Computed values

formula & symmetry & case & measured & theory & remark & cell volume per atom [A^3/atom] \\
\hline
PtNbTa & #69 & - & - & SevenNet-l3i5 (machine-learned potential) & doubtful: it relaxed to a cell whose proportions differ from the given one's by over 8% & 18.1 \\
Os₂N & #194 & - & - & r2SCAN+rVV10 & - & 11.2 \\
BiAlO₄ & #63 & - & - & SevenNet-l3i5 (machine-learned potential) & - & 12.4 \\
MoW₂TaN₄ & #38 & - & - & HSE06 & - & 10.2 \\
Cd3Mg2SeTe4 & I-4m2 & - & - & r2SCAN & - & 33.0 \\
Sr2CuO2I & R-3m & - & - & PET-OMAD-S (machine-learned potential) & - & 23.2 \\
zinc-blende boron phosphide & - & uniaxial [001] strain of -1.6% & unstrained BP (F-43m): volume = 11.77 Å³/atom (diffraction) & PET-MAD-S 1.6 (machine-learned potential) & - & 11.6 \\
Ga₂NbZr₃C₂ & #156 & - & - & r2SCAN & - & 16.3 \\